First-principles data

Calculations on L12 AuAg3 with PET-OMAD-S (machine-learned potential) (remark: without LO-TO splitting) yield a highest phonon wavenumber at q = 0 (without LO–TO splitting) of 169 cm⁻¹.
Calculations on C15 ZrMo2 (Fd-3m) (at 5 GPa) with EAM (force field) yield a mean atomic volume of 17.7 Å³/atom. When ZrMo2 (Fd-3m) at ambient pressure is measured, the volume is 18.15 Å³/atom (diffraction).
Calculations on Ni3InN (Pm-3m) with PBE yield a calculated energy band gap of 0.00 eV.
With LDA, we obtain for TiH2 (I4/mmm) (on the lattice of ZrH2) a D(E) averaged from about 0.2 eV below to about 0.2 eV above EF of 0.395 states/eV per atom and an average Fermi velocity of 2.333 10⁵ m/s.